First-principles data

BaPbTi2O6 (space group P4/mmm), ε_biax = +2% in the (110) plane, all other strains zero by DFT-PBE -> strain energy 11.90 meV/atom, average in-plane normal stress (+ tensile, − compressive) 7.286 GPa
rock-salt FeO by MACE-MPA-0 (machine-learned potential) -> V/N 11 A^3/atom [expt.: volume = 10.12 Å³/atom (298 K, diffraction)]